Crystal; Symmetry; Method; Bulk modulus K [GPa]; experiment
kanonaite (AlMnSiO5); -; r²SCAN+U; 135; -
brannerite-type V2ZnO6; C2/m; r²SCAN+U; 62; bulk modulus 129 GPa (monoclinic ambient phase, 300 K, high-pressure synchrotron powder XRD)